Calculations on Zn8Ga2Al (C2/m) with r2SCAN meta-GGA yield a volume per atom of 15.5 Å3/atom.
Calculations on PuOCl2 (Immm) with r2SCAN+rVV10 yield an effective electron mass in the a direction of 1.2 mₑ and an electron m* (∥ b) of 16 mₑ.
Calculations on Sc2Mn3Ir (C2/m, #12) with r2SCAN meta-GGA yield a volume per atom of 16.3 Å3/atom.
Calculations on Ag2InTe3 (Cc, #9) with r2SCAN+rVV10 yield a silver 4d density of states at the Fermi energy per eV per silver atom of 0.24, an indium 5s density of states at the Fermi energy per eV per indium atom of 0.012, an indium 5p density of states at the Fermi energy per eV per indium atom of 0.051, a tellurium 5s density of states at the Fermi energy per eV per tellurium atom of 0.007 and a tellurium 5p density of states at the Fermi energy per eV per tellurium atom of 0.71.
Calculations on Y3Si2O6Cl5 (C2/m, #12) with r2SCAN meta-GGA yield a ΔE_hull of 2 meV per atom, a cohesion energy of 5.91 eV per atom and a mass per unit volume of 3.19 g/cm3.
With r2SCAN meta-GGA, we obtain for Ni4Rh3Zn (I4/mmm) a net magnetic moment μ of 0.69 μB per atom.
Calculations on SrTiV2O8 (P-3m1, #164) with r2SCAN meta-GGA yield a bulk modulus B of 83 GPa.
With r2SCAN meta-GGA, we obtain for VCo15Ni4 (P4/mmm, #123) a vanadium 3d density of states at the Fermi energy per eV per vanadium atom of 0.75, a cobalt 3d density of states at the Fermi energy per eV per cobalt atom of 0.78 and a nickel 3d density of states at the Fermi energy per eV per nickel atom of 0.71.
Calculations on C12H7F4I2NO (P-1, #2) with r2SCAN+rVV10 yield a mean C Bader volume of 9.8 Å^3, a mean H Bader volume of 6.5 Å^3, a mean O Bader volume of 15.4 Å^3, a mean N Bader volume of 10.2 Å^3, a mean I Bader volume of 43.1 Å^3 and a mean F Bader volume of 15.4 Å^3.
With r2SCAN meta-GGA, we obtain for SrCo4Al8 (I4/mmm, #139) a μ_0M_s of 0.27 T and an electron spin polarisation at εF of -37 %.
With r2SCAN+rVV10, we obtain for Ba4Sb2F (I4/mmm, #139) a density of states at the Fermi level of 0.73 per eV per atom.
With r2SCAN+rVV10, we obtain for In3Sb (P63/mmc) a real part of the dielectric constant at a wavelength of 633 nm of -39 and an imaginary permittivity ε″ at 633 nm of 37.
Calculations on SrAu2(SO4)4 (C2/c) with r2SCAN meta-GGA yield an effective electron mass in the a direction of 6.2 mₑ and an electron m* (∥ b) of 15 mₑ.
With r2SCAN+rVV10, we obtain for HAsTeO5 (P2_1/c, #14) a m*_DOS (electrons) of 1.6 mₑ, a Nc at room temperature of 5.2e+19 per cm³, an energy of the next conduction band above the lowest one of 0.00 eV, an effective mass (holes) of 6.1 mₑ, a hole DOS mass mdh of 13 mₑ and a hole effective density of states (Nv) at room temperature of 1.2e+21 per cm³.
With r2SCAN+U+rVV10, we obtain for C4H6FeO6 (P2_12_12_1, #19) an average spin moment ms per Fe site including the moments it induces of 4 μ_B.
With r2SCAN meta-GGA, we obtain for the 151Eu Mössbauer parameters of EuScIn6 (P4/mmm, #123) a europium isomer shift referenced to EuF3 of -8.4 mm/s, a Mössbauer quadrupole coupling of europium of 4.25 mm/s, a Vzz(Eu) of 3.38 ×10²¹ V/m² and a europium electric field gradient (EFG) asymmetry parameter of 0.00.
With r2SCAN meta-GGA, we obtain for ZrGa2 (Imma, #74) a volume per atom of 17.4 Å3/atom. Experimentally, ZrGa2 (Cmmm) has a volume of 17.69 Å³/atom (diffraction).
With r2SCAN+rVV10, we obtain for vacancy-ordered double perovskite Rb2HfCl6 an E_coh with spin-orbit coupling of 4.10 eV per atom.
With r2SCAN meta-GGA, we obtain for KTlGe2O6 (C2/c, #15) a K 3p electron count per atom (filled states) of 6.0, a normalized first moment of the occupied K 3p projected density of states about the VBM of -10.71 eV, a Tl 6s electron count per atom (filled states) of 0.7, a normalized first moment of the occupied Tl 6s projected density of states about the VBM of -5.31 eV, a Tl 6p electron count per atom (filled states) of 0.7 and a normalized first moment of the occupied Tl 6p projected density of states about the VBM of -2.99 eV.
Calculations on C15H15I2NO4S2 (P-1, #2) with r2SCAN+rVV10 yield a mean C Bader volume of 8.4 Å^3, a mean H Bader volume of 6.3 Å^3, a mean O Bader volume of 14.4 Å^3, a mean N Bader volume of 10.2 Å^3, a mean S Bader volume of 25.4 Å^3 and a mean I Bader volume of 44.9 Å^3.
Calculations on CaLa2Mg6 (P6/mmm) with r2SCAN meta-GGA yield a real part of the dielectric constant at a wavelength of 633 nm of -14 and an imaginary permittivity ε″ at 633 nm of 18.
With r2SCAN shifted to the HSE06 gap, we obtain for TlVO2(TeO3) (Pna21) a RI at 589 nm (along a) of 2.37, a RI at 589 nm (along b) of 2.30 and a nc(589 nm) of 2.44.
Calculations on LaZn2P2 (P-3m1, #164) with r2SCAN meta-GGA yield a dNN(Zn–P) of 2.44 Å and a dNN(La–P) of 3.04 Å.
Calculations on BaSr2In (Immm, #71) with r2SCAN meta-GGA yield a real part of the dielectric constant at a wavelength of 633 nm of -4.4 and an imaginary permittivity ε″ at 633 nm of 7.8.
With r2SCAN meta-GGA, we obtain for Ca5MgCu4 (C2/m, #12) an unscreened Drude ħω_p of 3.92 eV, a minimum unscreened plasma energy over polarizations of 3.31 eV, an energy of the lowest plasmon mode of 9.75 eV, a Q_LSP (−ε′/ε″) at 633 nm of 1.9, a solar-weighted absorptance of an optically thick sample of 26 % and a T_vis of a 10 nm film of 54 %.
Calculations on Pd3Cu2Ga (Cmmm, #65) with r2SCAN meta-GGA yield an ε″ (interband, 3 eV) of 9.5 and an ε″ (interband, 5 eV) of 5.2.
Calculations on Cs2CdFe3F12 (C2/m, #12) with r2SCAN+U yield a hole effective density of states (Nv) at room temperature of 1.1e+21 per cm³, an energy separation to the next valence band of the same spin of 2.96 eV and an absolute VBM↑–VBM↓ separation of 1.68 eV.
Calculations on Y2ThRu3 (P-3m1, #164) with r2SCAN meta-GGA yield a resistivity–mean free path product along the worst axis of 14.8 ×10⁻¹⁶ Ω m².
With r2SCAN meta-GGA, we obtain for ZrNi5Al2 (I4/mmm) an E_form of -0.53 eV per atom.
Calculations on FeVO4 (I-4, #82) with r2SCAN+U yield a Vzz(O) of 4.35 ×10²¹ V/m², an oxygen electric field gradient (EFG) asymmetry parameter of 0.15, a magnitude of CQ(O) of 2.69 MHz and a highest NQR transition frequency for O of 0.804 MHz.
Calculations on Fe5Ge3 (C2/c, #15) with r2SCAN meta-GGA yield an E_form of 0.00 eV per atom.
With r2SCAN meta-GGA, we obtain for SrMgAg4In2 (R-3m, #166) a volume per atom of 22.3 Å3/atom.